zinc blende CdSe [F4̄3m], on the lattice of HgSe / MACE-MPA-0 (machine-learned potential) / bulk elastic modulus: 35 GPa; vs experiment: unstrained CdSe (P63mc): bulk modulus = 54 GPa (polycrystal, 298 K)
TaNiSi₂ [I4/mmm], at 5 GPa / DFT-PBEsol / N(E) within ~0.2 eV of E_F: 0.724 states/eV per atom / mean carrier speed at the Fermi energy: 3.080 10⁵ m/s
Nb₄MnSi [P4/mcc] / DFT-PBE / E_form: -0.24 eV/atom
B1 LiCl / DFT-PBEsol / computed minimum direct energy gap: 6.431 eV; vs experiment: band gap = 9.4 eV (NaCl structure)
PtIr₂NiSi₄ [Pm] / DFT-PBEsol / E_form: -0.74 eV/atom
Zn4WO7 [F-43m], -2% biaxial strain in the (111) plane / DFT (LDA) (remark: doubtful) / strain energy: 7.568 meV atom⁻¹
HfNb₂CrC₄ [R3m] / PET-OMat-S (machine-learned potential) / bulk elastic modulus: 248 GPa
In [I4/mmm], +3.6% biaxial strain in the (001) plane / DFT-PBE / computed VBM–CBM gap: 0.00 eV; vs experiment: unstrained In (I4/mmm): band gap = 0 eV (a metal, no gap)
TiHf2S4Se2, sheet / DFT-PBE / ionisation energy: 5.77 eV
BeHgZn₂S₄ [P3m1] / DFT-PBEsol (remark: doubtful: it includes the strain energy of another functional's geometry) / E_form: -0.64 eV/atom
La2HgPbSi2 [Imm2] / DFT-PBEsol / lattice parameter a: 4.378 Å / lattice parameter b: 4.565 Å / c-axis length: 15.15 Å / crystal density: 8.133 g/cm^3 / ⟨d_NN⟩: 2.793 Å
In₃GaPAs₃ [Pmm2], -3% biaxial strain in the (001) plane / DFT-PBEsol / largest In–ligand distance in the first coordination shell: 2.616 Å / strain perpendicular to the (001) plane: 3.117 %
ZrTaC₂ [P4/mmm] / DFT-PBEsol / N(E) within ~0.2 eV of E_F: 0.286 states/eV per atom / mean carrier speed at the Fermi energy: 7.497 10⁵ m/s
Al₄TeSe₂S, 2D sheet, +1% uniaxial strain in its plane, at right angles to a shortest lattice vector / PBE0@PBE / computed VBM–CBM gap: 2.86 eV
Pb2TiHfO6 [P4/mmm], at 2 GPa / DFT (r2SCAN) (remark: doubtful) / m_e*: 0.79 mₑ
Na₂ClBr [R3̄m] / DFT (LDA) / modulus of rigidity (Hill average): 15.86 GPa / Hill-averaged Young's modulus: 40.22 GPa / elastic stiffness constant C11: 48.94 GPa / elastic stiffness constant C12: 16.84 GPa / elastic stiffness constant C13: 21.21 GPa
Ga₂TeSe, 2D sheet, +2% uniaxial strain in its plane, at right angles to a shortest lattice vector / HSE06@PBE / computed minimum direct energy gap: 1.829 eV
NbSe₂, 2D sheet, +1.5% biaxial strain in its plane / DFT (LDA) / N(E) within ~0.2 eV of E_F: 0.881 states/eV per atom / strain energy: 5.178 meV atom⁻¹ / average in-plane stress σ_2D (+ tensile, − compressive): 1.863 N/m
TaMoS₄, 2D sheet / DFT-PBEsol / ⟨d_NN⟩: 2.413 Å / distance between the outermost atomic planes: 3.111 Å / lattice parameter a: 3.231 Å / lattice parameter b: 5.606 Å / average distance from the Ta site to its 6 nearest neighbors: 2.438 Å
BiSbSe₂Te [R3m] / PET-OMat-S+D3(BJ) (machine-learned potential) / elastic stiffness constant C44: 23.03 GPa / ν_VRH: 0.272
CrTiWN₃ [P3̄m1] / PET-OMat-S (machine-learned potential) (remark: without LO-TO splitting) / highest-frequency Γ mode without LO–TO splitting: 575 cm-1
AgCuIn₂ [P3m1] / DFT-PBEsol / E_form: 0.15 eV/atom
WMoCo6 [P-6m2], -1.5% uniaxial strain along [11-20] / DFT-PBE / average volume per atom: 11.4 Å³ per atom
Cd₂LaTaN₄ [I4̄m2] / DFT-PBEsol / average volume per atom: 14.0 Å³ per atom